First-principles data

Si₂CGe (space group Pmn2₁), -1.2% uniaxial deformation along [010]
functional: PET-OMat-S (machine-learned potential)
V/N: 15.1 Å³ per atom

ordered PbSe₀.₅Te₀.₅ (space group Pmmn)
functional: r²SCAN
a-axis lattice constant: 4.487 Å
b-axis lattice constant: 6.382 Å
c lattice constant: 8.987 Å
ρ: 8.015 g/cm^3
average nearest-neighbor distance ⟨d_NN⟩: 3.119 Å

Ag₂AuPt (space group P6̄m2)
functional: r²SCAN
bulk resistivity at room temperature: 3.7 μΩ·cm

MgZn3S4 (space group C2/m)
functional: r2SCAN+rVV10+SOC
V/N: 16.4 Å³ per atom

Ti4GaGe (space group P4/mmm), on the lattice of V4GaGe
functional: PBEsol
bulk resistivity at room temperature: 38.8 μΩ·cm

Hf2SnO6 (space group P-31m)
functional: HSE06
ρ: 8.698 g/cm^3
average nearest-neighbor distance ⟨d_NN⟩: 2.084 Å
a-axis lattice constant: 5.324 Å
c lattice constant: 4.446 Å
average distance between Hf and its 6 nearest neighbours: 2.082 Å

HgNaPS₄ (space group I4̄)
functional: DD-RSH-CAM
calculated direct gap E_g,dir: 4.521 eV

GaZnHf₂ (space group P4/mmm)
functional: PET-MAD-S 1.6 (machine-learned potential)
C44: 85.91 GPa
VRH Poisson's ratio: 0.287
longitudinal acoustic velocity (polycrystalline average): 3.971 km s⁻¹
polycrystalline shear wave velocity: 2.170 km s⁻¹
Debye temperature from elastic wave velocities: 275.6 K

ZrSeS₄ (space group P2/m)
functional: HSE06+D3(BJ)
calculated band gap: 1.28 eV

Zn₂PbCs₂S₄ (space group C2/m)
functional: HSE06
calculated band gap: 2.33 eV

Mg₃PbSSe₃ (space group Pmm2)
functional: r²SCAN
V/N: 28.0 Å³ per atom

PbSnIn₈ (space group C2/m), -0.8% equibiaxial strain in (010)
functional: PBEsol
remark: without LO-TO splitting
highest optical phonon frequency at Γ: 116 cm⁻¹

BiZn₄CsAs₂ (space group P4/mmm), under 2 GPa
functional: LDA
softest optical mode frequency at q = 0 (negative if unstable): -45.75 cm⁻¹

RhMnF₆ (space group R3̄)
functional: PET-OMat-S (machine-learned potential)
remark: not the ground state; without LO-TO splitting
highest optical phonon frequency at Γ: 526 cm⁻¹

AlPtTiLi (space group F4̄3m)
functional: PBEsol
enthalpy of formation: -0.86 eV per atom

tetragonal SrTiO3 (space group I4/mcm), -1% uniaxial strain along [100]
functional: PBEsol0
calculated direct gap E_g,dir: 4.082 eV
lab value: unstrained SrTiO3 (perovskite, I4/mcm): band gap = 3.26 eV (single crystal, 3 K, optical absorption)

NiSrSO₆ (space group P312)
functional: HISS+SOC
remark: without LO-TO splitting
highest optical phonon frequency at Γ: 848 cm⁻¹

Ti3WC2As2 (space group P3m1)
functional: PBEsol+SOC
DOS within ~0.2 eV of E_F: 0.228 states/eV per atom

PdPtHfZn (space group F4̄3m)
functional: r2SCAN+D3(BJ)-ATM
DOS within ~0.2 eV of E_F: 0.470 states/eV per atom
avg. Fermi velocity v_F: 6.201 10⁵ m/s

HgPdYGe₂ (space group F222)
functional: LAK
DOS within ~0.4 eV of E_F: 0.239 states/eV per atom

Pd4AuCuSn2 (space group Amm2)
functional: r2SCAN+rVV10
DOS within ~0.2 eV of E_F: 0.415 states/eV per atom

magnesium telluride (space group R3m), under 1.5 GPa
functional: LDA
V/N: 31.2 Å³ per atom
lab value: MgTe (P63mc) at ambient pressure: volume = 33.00 Å³/atom (diffraction)

BaZnPH (space group P3m1)
functional: PBEsol on HSE06 bands+SOC
orientation-averaged electron mobility at 300 K: 122.6 cm²/(V s)
mobility of electrons within the basal plane at T = 300 K: 166.2 cm²/(V s)
electron mobility (∥ c, 300 K): 35.49 cm²/(V s)
directionally averaged hole mobility at 300 K: 59.24 cm²/(V s)
hole mobility in the ab plane at 300 K: 75.19 cm²/(V s)
c-axis μ_p at 300 K: 27.33 cm²/(V s)

BiNO₂F₆ (space group Cmmm), under 3 GPa
functional: HSE06+D3
remark: doubtful: two programs disagree under rVV10
a-axis lattice constant: 6.856 Å
ΔV/V: -12.34 %